Simulation summary

| compound | space group | system | measured | theory | result |
|---|---|---|---|---|---|
| SnNb5Ge2 | Fmmm, no. 69 | substitutional tungsten on the niobium site (site 2 of 3), 1 in every 20 substituted | - | HSE06 | N(E) within ~0.4 eV of E_F 0.364 states/eV per atom |
| ordered Zr0.5Ti0.5N(010) surface | C2/m, no. 12 | 7.8 Å thick film | - | optB88-vdW | N(E) within ~0.2 eV of E_F 0.560 states/eV per atom |
| PdRh2S4 | I41/amd | neutral S-on-Rh antisite, 28-atom cell, from the pure elements | - | r2SCAN | formation enthalpy 2.47 eV |
| PbSe | Immm, no. 71 | - | PbSe (Fm-3m): band gap 0.26 eV (295 K, optical absorption edge) | rev-vdW-DF2 | theoretical VBM–CBM gap 0.34 eV |